Computed values

Formula; Symmetry; Functional; a-axis CTE at room temperature [ppm/°C]; b-axis CTE at room temperature [ppm/°C]; Axial thermal expansivity αc at room temperature [ppm/°C]; experimental value
CaAl2O(BO3)2; R-3c; DFT-r2SCAN; -0.6; -0.6; 1.2; -
monoclinic LaVO4; -; DFT-r2SCAN; 11.6; 6.0; 8.8; linear thermal expansion coefficient = 9.74 10⁻⁶/K (303 to 1173 K, high-temperature powder XRD)
ω-Ti; -; DFT-r2SCAN; 13.4; 13.4; 3.4; linear thermal expansion coefficient = 8.44 10⁻⁶/K (polycrystal, in the basal plane, 300 K, X-ray diffraction), linear thermal expansion coefficient = 8.25 10⁻⁶/K (polycrystal, along c, 300 K, X-ray diffraction)
rhombohedral LaAlO3; -; DFT-r2SCAN; 6.5; 6.5; 10.9; linear thermal expansion coefficient = 10 10⁻⁶/K (rhombohedral perovskite, approximate value)
Mg2SnSiN4; I-42m; DFT-r2SCAN; 3.7; 3.7; 4.7; -
AlB2-type TaB2; P6/mmm; DFT-r2SCAN; 3.9; 3.9; 13.5; linear thermal expansion coefficient = 5.85 10⁻⁶/K (polycrystal, in the basal plane, 298 to 1023 K, high-temperature X-ray diffraction), linear thermal expansion coefficient = 7.14 10⁻⁶/K (along c, 300 to 1000 K, X-ray diffraction)
orthorhombic SrCuO2; -; DFT-r2SCAN; 19.5; 4.1; 10.7; -
ScAl3N4; Cm; DFT-r2SCAN; 2.3; 3.8; 3.9; -
CaZnSn; P6_3mc; DFT-r2SCAN; 9.9; 9.9; 38.0; -
α-PbO; P4/nmm; r2SCAN+rVV10; 11.9; 11.9; 24.0; -
Nb2AlC MAX phase; -; DFT-r2SCAN; 6.7; 6.7; 5.6; linear thermal expansion coefficient = 8.8 10⁻⁶/K (powder, in the basal plane, 298 to 1073 K, high-temperature X-ray diffraction), linear thermal expansion coefficient = 6.8 10⁻⁶/K (powder, along c, 298 to 1073 K, high-temperature X-ray diffraction)
CaCo2Si2; I4/mmm; DFT-r2SCAN; 8.2; 8.2; 13.3; -
TaRu3; P-6m2; DFT-r2SCAN; 11.3; 11.3; -3.5; -
TiSn7O16; Immm; DFT-r2SCAN; 3.4; 4.0; 4.3; -
Zn2TeSe; I-42d; r2SCAN+rVV10; 7.3; 7.3; 8.4; -
FeAs2; Pnnm; DFT-r2SCAN; 7.9; 8.2; 7.3; -